{"formula": "Hf2Ta3CrC6", "sg": "Cm", "xc": "MACE-MPA-0 (machine-learned potential)", "lowest zone-center optical phonon frequency (negative if imaginary) [cm^-1]": 33.55}
{"formula": "trigonal titania (TiO2)", "sg": "P3121, No. 152", "xc": "DFT (PBEsol)", "volume per atom [Å3/atom]": 19.7, "experiment": "TiO2 (P42/mnm): volume = 10.41 Å³/atom (diffraction)"}
{"formula": "cubic Ag1 Te1", "sg": "F-43m, No. 216", "case": "with the lattice vectors of AgSe", "xc": "DFT-LDA", "N(E) within ~0.2 eV of EF [states/eV per atom]": 0.588, "Fermi-surface average of vF [10⁵ m/s]": 7.845}
{"formula": "monoclinic Mo4 S7 Se1", "sg": "Cm, No. 8", "case": "biaxially strained by -0.8% in the (100) plane", "xc": "r2SCAN+D3(BJ)", "energy relative to the unstrained structure [meV/atom]": 2.272, "mean in-plane normal stress in the tension-positive convention [GPa]": -2.323}